First-principles data

Measurements on ScN (Fm-3m) find a volume of 11.39 Å³/atom (diffraction). rock-salt ScN (space group Fm-3m) was studied in DFT-PBEsol, where its volume equals 11.2 Å³ per atom.

ordered In0.8Al0.2Sb (space group Cm) was studied in DFT-PBE, where its volume equals 34.8 Å³ per atom.